First-principles data

At the PBE level, BaCa₂LaSi₂ in P4/nmm, #129 shows a volume of 30.9 Å³/atom. At the r2SCAN level, EuCuGa₃ in I4mm, #107 shows a volume of 18.7 Å³/atom. Experiment gives EuCuGa3 (I4mm) a volume of 19.39 Å³/atom (293 K, diffraction). According to r2SCAN, BaCuSi in P213 has a volume of 24.1 Å³/atom. According to r2SCAN, Rb₂Ba₂Te₃ in I2₁3, #199 has a volume of 42.3 Å³/atom. At the r2SCAN+D4 level, BiScO₃ in R3̄, #148 shows a volume of 15.4 Å³/atom. In experiments on BiScO3 (C2), the volume is 13.73 Å³/atom (diffraction). According to r2SCAN, Sc₂MgZrAs₄ in R3m, #160 has a volume of 20.7 Å³/atom. At the PBE level, inverse perovskite Ti₃InN shows a volume of 14.8 Å³/atom. At the r2SCAN level, RhTe₄ in P2₁/c, #14 shows a volume of 28.6 Å³/atom. At the r2SCAN level, Ca₄Cu₈H in Pm, #6 (no spin) shows a volume of 17.0 Å³/atom. At the r2SCAN level, Y3Ir2PtSn3 in P-62m shows a volume of 21.2 Å³/atom. At the r2SCAN level, SrSn₃S₄ in Cmc2₁, #36 shows a volume of 25.8 Å³/atom. At the r2SCAN level, Na2Be3S4 in P-4m2 shows a volume of 15.8 Å³/atom. At the r2SCAN+D4 level, ThTeF2 in Pmma shows a volume of 23.2 Å³/atom. According to r2SCAN, CsLi₂Sb in P6₃/mmc, #194 has a volume of 32.5 Å³/atom. According to r2SCAN+rVV10, Pt₂Cd₃ in P3̄m1, #164 has a volume of 19.5 Å³/atom. At the r2SCAN+rVV10 level, ScInF₆ in P2/c, #13 shows a volume of 13.9 Å³/atom. At the r2SCAN level, Pd6P in I4/mmm shows a volume of 14.9 Å³/atom. Experiment gives Pd6P (P21/c) a volume of 14.72 Å³/atom (diffraction). According to r2SCAN, A15 Nb₃Sn in Pm3̄n, #223 has a volume of 18.6 Å³/atom. When Nb3Sn (Pm-3n) is measured, the volume is 18.42 Å³/atom (diffraction). At the optB86b-vdW level, CuCdI₃ in P3̄m1, #164 shows a volume of 32.0 Å³/atom. At the r2SCAN level, ThTcRuP₂ in Pnma, #62 shows a volume of 17.9 Å³/atom. According to PBEsol, Ba₃Ir₄Sb₄ in I4̄3m, #217 has a volume of 25.0 Å³/atom. At the r2SCAN+rVV10 level, Ag₂Hg₂Cd in P3̄m1, #164 shows a volume of 19.7 Å³/atom. According to r2SCAN, BaLuCu₄ in P6/mmm, #191 has a volume of 20.9 Å³/atom. According to r2SCAN, Ca₂MnCoSi₂ in P4̄m2, #115 (no spin) has a volume of 18.6 Å³/atom.